## rock-salt InN (Fm-3m), -0.8% uniaxial strain along [001]
DFT (PBEsol) results
remark: without LO-TO splitting
ω_max(Γ): 309 cm⁻¹
measured: InN (F-43m): highest zone-centre phonon 457 cm⁻¹ (film, Raman scattering)

## Mn3AuZn2 (Cmmm)
MACE-MPA-0 (machine-learned potential) results
remark: without LO-TO splitting
ω_max(Γ): 221 cm⁻¹

## BiSbS3, 2D slab
DFT (PBE) results
remark: without LO-TO splitting
ω_max(Γ): 268 cm⁻¹

## PbSbS2Br (C2/m)
DFT (PBEsol) results
remark: without LO-TO splitting
ω_max(Γ): 286 cm⁻¹

## B2 CoAl, at 5 GPa
SevenNet-0 (machine-learned potential) results
remark: without LO-TO splitting
ω_max(Γ): 271 cm⁻¹

## MnTe (P63/mmc)
DFT (PBEsol) results
remark: not the ground state; without LO-TO splitting
ω_max(Γ): 177 cm⁻¹
measured: MnTe (F-43m): highest zone-centre phonon 190 cm⁻¹ (film, 17 K, Raman scattering)

## 1T-TiTe2
r2SCAN+rVV10 results
remark: without LO-TO splitting
ω_max(Γ): 272 cm⁻¹

## ZrAgZnC2 (I-4m2), -0.8% biaxial strain in the (001) plane
DFT (PBE) results
remark: without LO-TO splitting
ω_max(Γ): 610 cm⁻¹

## WC-type VN (P-6m2)
DFT (r2SCAN) results
remark: without LO-TO splitting
ω_max(Γ): 601 cm⁻¹

## TiSi5C6 (P3m1)
DFT (PBE) results
remark: without LO-TO splitting
ω_max(Γ): 885 cm⁻¹

## NbMo4 (Fmmm)
PET-MAD-S 1.6 (machine-learned potential) results
remark: without LO-TO splitting
ω_max(Γ): 213 cm⁻¹

## CaMgFeH6 (F-43m)
DFT (PBEsol) results
remark: without LO-TO splitting
ω_max(Γ): 1808 cm⁻¹